{"formula": "HfTiN2", "sg": "P-6m2", "xc": "PBEsol", "θD^el [K]": 602.8}
{"formula": "Hf₄Zr₄C₃N₅", "sg": "P1, triclinic", "xc": "PBEsol", "D(E) averaged from about 0.4 eV below to about 0.4 eV above EF [states/eV per atom]": 0.265}
{"formula": "MgAg₃", "sg": "I4/mmm, tetragonal", "case": "neutral Mg antisite on the Ag site (Mg(Ag)) (site 1 of 2), 32-atom host supercell, Ag-rich regime", "xc": "LAK", "remark": "doubtful: it includes the strain energy of another functional's geometry", "defect formation enthalpy ΔHf [eV]": -0.21}
{"formula": "BaSrGe2O6", "sg": "P4/mmm", "case": "neutral Ge-on-Sr antisite, 40-atom cell, from the pure elements", "xc": "PBEsol", "defect formation enthalpy ΔHf [eV]": 5.42}
{"formula": "ZnCdNi₄O₈", "sg": "I4̄m2, tetragonal", "xc": "CHGNet 0.3.0 (machine-learned potential)", "cell volume per atom [Å3/atom]": 11.0}
{"formula": "lithium (Li)", "case": "(110) slab, around 11 angstroms thick, outermost lithium swapped out for magnesium", "xc": "PBE", "D(E) averaged from about 0.2 eV below to about 0.2 eV above EF [states/eV per atom]": 0.540}
{"formula": "Ta", "case": "(110) film, about 14 Å thick, with W for the outermost Ta", "xc": "PBE", "D(E) averaged from about 0.2 eV below to about 0.2 eV above EF [states/eV per atom]": 1.148}
{"formula": "Li₆SbBi", "sg": "R3̄m, rhombohedral", "case": "Te substitutional on Bi (Te(Bi)), -0.5% (0001) biaxial strain ({111} of the parent cubic lattice), 1 out of 4 replaced", "xc": "r²SCAN+rVV10", "remark": "doubtful: the moment doesn't fit the electron count, so bands are partly filled on this k-mesh", "net spin magnetic moment per cell [Bohr magnetons]": 0.778, "maximum local spin moment [Bohr magnetons]": 0.023}
{"formula": "ordered InSe₀.₅S₀.₅", "sg": "P6₃mc, hexagonal", "case": "isolated sheet, 1 monolayer", "xc": "HSE06@PBE", "remark": "doubtful", "electron affinity χ [eV]": 4.28}
{"formula": "LaSH", "sg": "P4/nmm, tetragonal", "xc": "PET-OMat-S (machine-learned potential)", "remark": "without LO-TO splitting", "highest phonon wavenumber at q = 0 (without LO–TO splitting) [cm^-1]": 965}
{"formula": "rock-salt ZrN", "sg": "Fm-3m", "case": "(001) surface, 6.8 Å film", "xc": "PBEsol", "D(E) averaged from about 0.2 eV below to about 0.2 eV above EF [states/eV per atom]": 0.324}
{"formula": "Ba₂SrZr₂SnO₉", "sg": "P3m1, trigonal", "xc": "PBE", "energy of mixing ΔE_mix (reference states: Ba₂SrZr₃O₉ and Ba₂SrSn₃O₉, both in space group P3̄m1) [meV/atom]": -19.59}
{"formula": "IrPd₃(010)", "sg": "P2₁/m, monoclinic", "case": "thickness t = 5.8 Å", "xc": "PBEsol", "D(E) averaged from about 0.2 eV below to about 0.2 eV above EF [states/eV per atom]": 1.889}
{"formula": "InGaSe2", "sg": "R3m", "case": "sheet, 1 layer", "xc": "r²SCAN+SOC", "remark": "doubtful: it includes the strain energy of another functional's geometry", "heat of formation [eV/atom]": -0.64}
{"formula": "Na5Cl4Br", "sg": "R-3m", "case": "(11-20) surface, 6.0 Å film", "xc": "PET-OMat-S (machine-learned potential)", "surface energy γ [J m⁻²]": 0.31}
{"formula": "Cs₂SnBrCl₅(100)", "sg": "I4mm, tetragonal", "case": "thickness t = 11.1 Å", "xc": "r²SCAN", "electron affinity χ [eV]": 4.46}
{"formula": "ordered MnSe₀.₅Te₀.₅", "sg": "Cm, monoclinic", "case": "neutral Se monovacancy (V(Se)), 32-atom supercell, elemental reference states", "xc": "r²SCAN+rVV10", "remark": "doubtful: it includes the strain energy of another functional's geometry", "defect formation enthalpy ΔHf [eV]": 4.23}
{"formula": "rutile TiO2", "sg": "P42/mnm", "case": "Ga substituting for Ti, 1 in 8", "xc": "PBEsol", "a-axis length [Å]": 4.591, "lattice constant c [Å]": 2.948, "⟨dNN⟩ (dopant site, 6-fold coordination) [Å]": 1.983, "relative change in volume per atom [%]": 0.048}
{"formula": "Ru2GeSi", "sg": "P21", "xc": "PET-OMat-S (machine-learned potential)", "remark": "without LO-TO splitting", "highest phonon wavenumber at q = 0 (without LO–TO splitting) [cm^-1]": 409}
{"formula": "zirconium ditelluride (ZrTe₂)", "sg": "P3̄m1, trigonal", "case": "neutral O interstitial (Oᵢ), 27-atom host supercell, Te-rich regime", "xc": "r²SCAN", "remark": "doubtful: it includes the strain energy of another functional's geometry", "defect formation enthalpy ΔHf [eV]": -1.95}
{"formula": "face-centered cubic gold(001)", "case": "thickness t = 12.5 Å", "xc": "PBE", "average distance from each atom to its closest neighbor [Å]": 2.924, "geometric slab thickness excluding atomic radii [Å]": 10.32, "closest atom–atom distance [Å]": 2.918}
{"formula": "boron nitride (BN)", "sg": "P6̄m2, hexagonal", "xc": "AM05", "calculated band-gap energy [eV]": 4.25, "measured": "optical gap 6.04 eV (deep-UV cryogenic micro-photoluminescence of the exciton)"}
{"formula": "ordered GeSe₀.₅Te₀.₅(010)", "sg": "Cm, monoclinic", "case": "thickness t = 8.1 Å", "xc": "r²SCAN", "calculated band-gap energy [eV]": 0.97}
{"formula": "HfSnO₄(010)", "sg": "Cmmm, orthorhombic", "case": "thickness t = 13.7 Å", "xc": "PBEsol", "electron affinity χ [eV]": 5.58}
{"formula": "MgNiO₂(112̄0)", "sg": "R3̄m, rhombohedral", "case": "thickness t = 8.9 Å", "xc": "PBEsol", "magnetic moment [μ_B/atom]": 0.42}
{"formula": "hcp titanium", "xc": "LDA", "D(E) averaged from about 0.2 eV below to about 0.2 eV above EF [states/eV per atom]": 1.128, "average Fermi velocity [10⁵ m/s]": 2.662}
{"formula": "zinc chromite (ZnCr₂O₄)", "sg": "I4₁/amd, tetragonal", "case": "P substitutional on O (P(O)), 1/16 substitution", "xc": "r²SCAN", "calculated widest gap in the density of states around EF [eV]": 0.932, "calculated HOMO-LUMO gap [eV]": 0.537}
{"formula": "Zn₂NCl", "sg": "P3m1, trigonal", "case": "neutral Cl self-interstitial (Clᵢ), +2% biaxial strain in the (0001) plane of the ordered structure, 36-atom supercell", "xc": "LDA", "net spin magnetic moment per cell [Bohr magnetons]": 1.007, "maximum local spin moment [Bohr magnetons]": 0.926}
{"formula": "BiSb₃SeTe₅", "sg": "Cm, monoclinic", "case": "neutral Sb antisite on the Te site (Sb(Te)) (site 3 of 5), 30-site supercell", "xc": "r²SCAN+D3(BJ)", "average displacement of first-nearest-neighbor atoms away from the defect site [Å]": -0.090, "greatest distance moved by any host atom [Å]": 0.178}
{"formula": "Pb₄SnS₅", "sg": "R3̄m, rhombohedral", "xc": "LAK", "calculated widest gap in the density of states around EF [eV]": 0.835, "calculated HOMO-LUMO gap [eV]": 0.835, "measured": "Pb0.8Sn0.2S (alloy, Pnma): band gap 1.22 eV (295 K, diffuse reflectance)"}
{"formula": "niobium (Nb)", "sg": "I4/mmm, tetragonal", "case": "with +1.5% equibiaxial strain applied parallel to (001)", "xc": "PBEsol", "remark": "doubtful", "D(E) averaged from about 0.4 eV below to about 0.4 eV above EF [states/eV per atom]": 1.343}
{"formula": "ordered Hf₀.₇₅Ti₀.₂₅O₂", "sg": "I4̄2m, tetragonal", "case": "neutral O monovacancy (V(O)) (4-fold site), 24-site supercell", "xc": "PBE", "calculated widest gap in the density of states around EF [eV]": 2.468, "calculated HOMO-LUMO gap [eV]": 0.441}